## Ta5Mo4Pt(101) [P4/mmm, #123], thickness t = 12.6 Å
WC results
calculated band gap E_g: 0.00 eV

## Mo4CoGaSe5S3 [Cm]
PET-OMat-S (machine-learned potential) results
VRH shear modulus G: 36.69 GPa
aggregate Young's modulus Y (VRH): 98.55 GPa
ω_max(Γ) of the simulation cell: 514.6 cm-1
energy of mixing ΔE_mix (reference states: Mo4CoGaS8 and Mo4CoGaSe8, both in space group F-43m): 39.98 meV/atom
Poisson's ratio from the Hill-averaged bulk and shear moduli: 0.343
aggregate compressional wave velocity V_P: 4.990 km/s

## Cd2ZnHg3S5Te [P1, #1]
DFT-LDA results
remark: doubtful: the gap is so narrow that the bands may be inverted
average electron effective mass: 0.04 m_0

## ordered Zn0.25Cd0.5Hg0.25Te [P-42m, #111]
vdW-DF-C09 results
remark: doubtful: it includes the strain energy of another functional's geometry
E_f: -0.19 eV atom⁻¹

## Ba3Zr2PbO9 [P-3m1, #164]
MACE-MPA-0 (machine-learned potential) results
E_f: -2.87 eV atom⁻¹

## PrCu2Ge2 [I4/mmm]
PBEsol+U results
average volume per atom: 17.2 Å³ per atom

## ordered Ba0.5Sr0.25Ca0.25S [P2/m, #10]
PET-MAD-S 1.6 (machine-learned potential) results
VRH shear modulus G: 31.89 GPa
aggregate Young's modulus Y (VRH): 79.06 GPa
Poisson's ratio from the Hill-averaged bulk and shear moduli: 0.239

## BaRhO6I [P312, #149]
DFT (PBEsol) results
low-frequency dielectric constant: 11.1

## Ca2Al3Si4 [P21, #4], neutral aluminum vacancy (7-fold site), 36-atom supercell, referenced to the pure elements
HSE06 hybrid DFT results
remark: doubtful: it includes the strain energy of another functional's geometry
E_f: -0.19 eV

## Ca2AgTeO6 [P1, #1]
HSEsol+SOC results
mean density of states in a window of roughly ±0.4 eV centred on E_F: 0.228 states/eV per atom

## ordered NbAs0.5P0.5 [C2, #5]
DFT (PBEsol) results
E_f: -0.92 eV atom⁻¹

## stannous sulfide [I4/m, #87]
r2SCAN meta-GGA results
average volume per atom: 30.4 Å³ per atom
measured: SnS (Pnma): volume 24.19 Å³/atom (diffraction)